- Hg₂Cd₃STe₄ in Imm2: r2SCAN+SOC (remark: doubtful: it includes the strain energy of another functional's geometry) E_f -0.46 eV per atom
- Ga4P3As in P3m1: SevenNet-l3i5+D3(BJ) (machine-learned potential) atomic volume 20.8 A^3/atom
- CdCu₂SiS₂Te₂ in C2: r2SCAN direction-averaged hole mass mh (harmonic mean) 0.299 m₀, maximum zone-centre vibrational frequency of the computational cell 463.8 cm^-1
- MoMgSrBaO₆ in F4̄3m, at 5 GPa: r2SCAN unit cell dimension a 7.914 Å, ρ_calc 5.912 g/cm3, mean NN distance 2.101 Å, minimum first-shell coordination distance d_min of Mo 1.910 Å, longest Mo–X distance (X = first-shell neighbor) 1.910 Å, ΔV/V -3.273 %
- argutite (GeO₂), +2% biaxial strain in the (110) plane: r2SCAN atomic volume 9.7 A^3/atom; vs experimental value: unstrained GeO2 (P42/mnm): volume 9.26 Å³/atom (diffraction)
- GaB4As5 in Cm: PET-MAD-S 1.6 (machine-learned potential) lowest optical phonon frequency at Γ (imaginary shown as negative) 98.12 cm^-1
- Pb₄Se₂TeS in Cm: PBEsol bulk modulus K 52 GPa
- NbHf₃N₄ in I4/mmm: PET-OMAD-S (machine-learned potential) bulk modulus K 255 GPa
- NaCsSeF₆ in P312, +2% biaxial strain in the (0001) plane, other dimensions held: HSE06 theoretical band gap Eg 5.73 eV
- MgAg2SiS4 in P-42m: PBEsol bulk modulus K 68 GPa
- SnMg₂S₃O in Cm, +1.8% shear strain between [001] and [010]: HSE06 lowest optical phonon frequency at Γ (imaginary shown as negative) 85.00 cm^-1
- NbV2C2 in R-3m: AM05 atomic volume 10.9 A^3/atom
- Ga₃Y₂N₅ in Imm2: PET-MAD-S 1.6 (machine-learned potential) lowest optical phonon frequency at Γ (imaginary shown as negative) 107.7 cm^-1
- MgScCu3Ag in R3m: r2SCAN-L DOS within ~0.4 eV of EF 0.516 states/eV per atom, mixing enthalpy with respect to F4̄3m MgScCu₄ and F4̄3m MgScAg₄ 33.99 meV/atom
- Ag₃Pt₂La in P6/mmm: HSE03+SOC DOS within ~0.2 eV of EF 0.286 states/eV per atom
- InNbTi₂ in Cmmm: HISS atomic volume 18.2 A^3/atom
- CuIrHf in Cmcm: r2SCAN E_f -0.67 eV per atom
- SnInCu₆ in P6̄m2, on the lattice of Ni6InSn: r2SCAN electron-phonon resistivity at 300 K 4.5 μΩ·cm
- NbSiP in P4/nmm, +4.5% shear strain between [001] and [110]: PBEsol DOS within ~0.2 eV of EF 0.183 states/eV per atom, ΔE vs. the undeformed cell 4.644 meV/atom, shearing stress (τ) 3.028 GPa
- PbSc2RuO6 in R3, +2% biaxial strain in the (0001) plane: PBEsol net spin moment 0.20 μ_B/atom
- PtMo in P4/mmm: PBEsol DOS within ~0.2 eV of EF 0.888 states/eV per atom, average electron speed at the Fermi level 4.541 10⁵ m/s, isotropic shear modulus μ (Hill approximation) 158.7 GPa, Hill-averaged Young's modulus 405.6 GPa, single-crystal elastic constant C11 597.9 GPa, single-crystal elastic constant C12 105.7 GPa
- h-BN in P63/mmc, +1.2% biaxial strain in the (0001) plane: rev-vdW-DF2 (remark: doubtful: two programs disagree under rev-vdW-DF2) average κL at 300 K 384.0 W m-1 K-1, κ_lat ⊥ c at 300 K 571.9 W m-1 K-1, κL,c(300 K) 8.263 W m-1 K-1, average lattice thermal conductivity of the isotopically pure crystal at 300 K 440.9 W m-1 K-1; vs experimental value: unstrained BN (hexagonal (α-BN), P63/mmc): thermal conductivity 2.9 W/(m K) (along c); unstrained BN (hexagonal, P63/mmc): thermal conductivity 57 W/(m K) (ceramic, 298 K), thermal conductivity 400 W/(m K) (in the basal plane)
- ZnO, -1% uniaxial strain along [1-100]: rigid-ion Morse (force field) atomic volume 11.6 A^3/atom; vs experimental value: unstrained ZnO (P63mc): volume 11.90 Å³/atom (293 K, diffraction)
- Zn₄Mg₂Se₄STe in P1: HSE06 longitudinal acoustic velocity (polycrystalline average) 4.438 km/s, transverse elastic wave velocity in the polycrystal 2.293 km/s, θD from elastic constants 262.9 K